DFT results

Q: What does HSE06 give for AuEuSb (space group P6_3/mmc, hexagonal)?
A: The Debye temperature is 200 K.

Q: What does rev-vdW-DF2 give for sodium molybdate (space group Fd-3m, cubic)?
A: The calculated Eg (direct) is 4.37 eV.
Experiment gives Na2MoO4 (Fd-3m) an optical gap of 4.57 eV (absorption edge from [F(R)hv]^2 plot, UV-Vis diffuse reflectance).

Q: What does PBE+D3 give for cubic indium(III) oxide (remark: of the electrons alone, at long wavelengths)?
A: The real part of the refractive index is 2.22 and the optical birefringence is 0.000.
As measured, it has a refractive index of 2.08 (cubic, Tl2O3 type, at 589.3 nm).

Q: What does HSE06 give for YAG (yttrium aluminum garnet) (remark: of the electrons alone, at long wavelengths)?
A: The real part of the refractive index is 1.82 and the optical birefringence is 0.000.
In experiments on it, the refractive index is 1.83 (garnet, single crystal, at 589 nm, synthetic crystal).

Q: What does r2SCAN+U give for chromium trifluoride (space group R-3c, rhombohedral)?
A: The calculated bandgap is 3.56 eV.

Q: What does r2SCAN give for Ag2In2GeSe6 (space group Cc)?
A: The formation enthalpy is -0.47 eV per atom.

Q: What does PBEsol give for α-MoO3 (space group Pnma)?
A: The formation enthalpy is -1.95 eV per atom.
Measurements on it find a formation enthalpy of -745 kJ/mol, or -1.93 eV/atom (orthorhombic, 298 K).

Task: estimate the HSE06 result for beta-cadmium tellurite (single point on the r2SCAN geometry).
Answer: calculated bandgap 3.83 eV
Experiment gives CdTeO3 (phase not stated) a band gap of 3.9 eV (direct).

Task: estimate the AM05 result for Cs2Ge3MgSe8 (space group P2_12_12_1, orthorhombic).
Answer: cell length a 7.731 Å, cell length b 13.867 Å and lattice parameter c 17.895 Å
In experiments on it, a = 7.663, b = 12.724, c = 17.772 Å (293 K, diffraction, on the paper's own axes).

Q: What does SCAN give for o-silicon phosphide?
A: The volume per atom is 21.4 Å³ per atom.
Measurements on it find a volume of 20.64 Å³/atom (293 K, diffraction).

Task: estimate the revPBE result for Ge3Ti5 (space group P6_3/mcm, hexagonal).
Answer: cell length a 7.625 Å and lattice parameter c 5.250 Å
Experiment gives it a = 7.552, c = 5.234 Å (Mn5Si3 type (D8_8), X-ray diffraction).

Task: estimate the vdW-DF3-opt2 result for hcp Tb (space group P63/mmc).
Answer: second-order elastic constant C33 86.2 GPa, second-order elastic constant C44 21.7 GPa and second-order elastic constant C66 25.4 GPa
In the lab, it shows a C33 of 74.39 GPa (α, close-packed hexagonal, single crystal, 300 K) and a C44 of 21.8 GPa (single crystal).